Within r²SCAN+U, triclinic Co2 F7 Ga1 [P-1, triclinic] is found to have a net magnetic moment of 0.07 μB/atom. Within r2SCAN meta-GGA, orthorhombic Al4 Mn1 [Cmcm, orthorhombic] is found to have a volume of 14.8 Å³/atom. cubic Ir2 Sc1 Ti1 [Fm-3m, cubic] was studied in r2SCAN meta-GGA, where its volume equals 15.8 Å³/atom. Fe3Pd [Pm-3n] was studied in r2SCAN meta-GGA, where its net magnetic moment equals 2.29 μB/atom. triclinic rhenium sulfide selenide (ReSeS) [P-1, triclinic] was studied in r²SCAN+rVV10, where its shear modulus equals 35 GPa and its Young's modulus equals 87 GPa. Within r2SCAN meta-GGA, GeMo2N4 [I-4m2] is found to have a formation energy of -0.29 eV/atom. hexagonal B1 Be1 W1 [P6_3/mmc, hexagonal] was studied in r2SCAN meta-GGA, where its formation energy equals -0.28 eV/atom. monoclinic Sc4 Si1 [C2/c, monoclinic] was studied in r2SCAN meta-GGA, where its formation energy equals -0.38 eV/atom. Within r2SCAN meta-GGA, hexagonal Ag3 K1 P1 [P6_3/mmc, hexagonal] is found to have a volume of 23.0 Å³/atom. Within r²SCAN+rVV10, tetragonal Ge1 S1 Te1 [P-4, tetragonal] is found to have a density of 4.51 g/cm³, an energy above competing phases of 32 meV/atom and a cohesive energy of 3.40 eV/atom. Measurements on Ge1 S1 Te1 (β) find a density of 4.7 g/cm³ (phase obtained by shock compression). cubic potassium oxide (K2O) [Fd-3m, cubic] was studied in r2SCAN meta-GGA, where its net magnetic moment equals 0.00 μB/atom. Within r2SCAN meta-GGA, triclinic C1 Cu1 Fe1 [P-1, triclinic] is found to have a density of 6.48 g/cm³, an energy above competing phases of 83 meV/atom, a cohesive energy of 5.31 eV/atom and a states at Fermi level of 0.36 per eV per atom. Within r2SCAN meta-GGA, a cubic B1 Ir3 Sc1(2 1 0) slab [Pm-3m, cubic] is found to have a work function of 4.48 eV. Within revTPSS, hexagonal B3 Ru2 [P6_3/mmc, hexagonal] is found to have a density of 8.43 g/cm³ and a states at Fermi level of 0.20 per eV per atom. As measured, it has a density of 8.32 g/cm³ (hexagonal, theoretical density from lattice). Within r²SCAN+U, orthorhombic Ba1 Cl6 Ni2 [Pbcn, orthorhombic] is found to have a density of 3.64 g/cm³ and an energy above competing phases of 97 meV/atom. Within r²SCAN+rVV10, trigonal Be1 Li1 Na1 S2 [P3m1, trigonal] is found to have a shear modulus of 30 GPa and a Young's modulus of 76 GPa. trigonal Ni2 Pd19 Sr9 [P-3m1, trigonal] (double counting: fixed, bands: r2scan, kelvin: 600) was studied in r²SCAN+DMFT at 600 K with a fixed double counting, paramagnetic, where its paramagnet's gap by DMFT equals 0.0 eV, its paramagnet's largest lasting local moment along one axis by DMFT equals 0.78 μB and its largest instantaneous local moment along one axis by DMFT equals 1.03 μB. Within r2SCAN meta-GGA, orthorhombic Ag1 Mo1 O5 Sc1 [P2_12_12_1, orthorhombic] is found to have a volume of 14.1 Å³/atom. triclinic Fe17 O32 Ti7 [P1, triclinic] was studied in r²SCAN+U, where its net magnetic moment equals 1.07 μB/atom. LiMgPdSn-type MnFeCoGe was studied in r2SCAN meta-GGA, where its largest atomic moment equals 2.97 μB, its magnetisation equals 1.03 T, its size of the spin polarisation at Fermi level equals 81 % and its lead of parallel spins over the best other order equals 16 meV per magnetic atom. In experiments on it, the saturation moment per atom is 0.95 μB (quaternary Heusler, Y type, quoted from earlier experiment). Within HSE06 hybrid DFT, orthorhombic manganese orthosilicate (Mn2SiO4) [Fddd, orthorhombic] is found to have a mean altermagnetic splitting in HSE06 of 0.174 eV. Within r2SCAN meta-GGA, MgVCr2C2 [P63/mmc] is found to have a density of 4.90 g/cm³, an energy above competing phases of 36 meV/atom, a cohesive energy of 4.93 eV/atom and a states at Fermi level of 0.36 per eV per atom. Within r2SCAN meta-GGA, a tetragonal In1 Sn1 Ta2 V4(1 0 0) slab [P4/mmm, tetragonal] is found to have a surface energy of 1.82 J/m2. tetragonal tellurium tetrafluoride (TeF4) [P4_1, tetragonal] was studied in diffusion Monte Carlo on cohesion (with LDA's fixed nodes), where its cohesive energy by diffusion Monte Carlo equals 3.21 eV per atom.